Computed values

Task: estimate the PBE0 result for tetragonal Cl15 Li31 Mn1 O8 Se1 (space group P4mm).
Answer: ΔEf -1.9 eV atom⁻¹

Task: estimate the r2SCAN result for rhombohedral Ga1 Ni16 Si31 (space group R3m).
Answer: ΔEf -0.3 eV atom⁻¹

Q: What does r²SCAN+rVV10 give for rhombohedral In2 Se2 Te1 (space group R-3m)?
A: The ΔEf is -0.5 eV atom⁻¹.

Task: estimate the r2SCAN result for orthorhombic Ir2 Ni1 Pt6 (space group Immm).
Answer: ΔEf 0.0 eV atom⁻¹

Q: What does r2SCAN give for hexagonal Ge1 Mo1 Sc1 (space group P-62m)?
A: The ΔEf is -0.4 eV atom⁻¹.

Task: estimate the r²SCAN+U result for orthorhombic lanthanum cobalt oxide (space group Pnma).
Answer: ΔEf -2.5 eV atom⁻¹
As measured, LaCoO3 (R-3c) has a formation enthalpy of -1232 kJ/mol (powder, 298.15 K, acid solution calorimetry).

Q: What does r²SCAN+rVV10 give for orthorhombic indium(III) arsenate (space group Pbcn)?
A: The ΔEf is -1.7 eV atom⁻¹.
Measurements on InAsO4 (phase not stated) find a formation enthalpy of -233.8 kcal/mol (298 K).

Q: What does r2SCAN give for NaTi2N3 (space group Cmc21)?
A: The ΔEf is -1.4 eV atom⁻¹.